Computed values

According to HSE06, 2H-MoTe₂ (P6₃/mmc) has a computed largest eigenvalue gap in the neighborhood of the Fermi level of 1.183 eV and a computed ε(lowest unoccupied) − ε(highest occupied) of 1.183 eV. In experiments on MoTe2 (P63/mmc), the band gap is 0.86 eV (2H, 300 K, near-infrared transmission in diamond anvil cell).
At the r2SCAN level, B20 OsSi shows a formation energy from the elements of -0.38 eV/atom. In experiments on it, the formation enthalpy is -65.2 kJ/mol (298 K).
According to HSE06, neutral cadmium on the mercury site in monoclinic Cd3 Hg2 Te5 (Cm) (30-atom simulation cell, with respect to the elemental phases) has a defect formation energy of -0.64 eV.
According to WC, tetragonal Al1 In2 Zr3 (P4/mmm) has a D(E) averaged from about 0.4 eV below to about 0.4 eV above EF of 0.715 states/eV per atom.